Simulation summary

rock-salt gallium(III) nitride in Fm3̄m was studied in PBEsol, where its cell volume per atom equals 10 Å3/atom. When GaN (P63mc) is measured, the volume is 11.52 Å³/atom (diffraction).
GaInO₃ in Cm was studied in PBEsol, where its cell volume per atom equals 12 Å3/atom. Experimentally, GaInO3 (P63/mmc) has a volume of 11.42 Å³/atom (diffraction).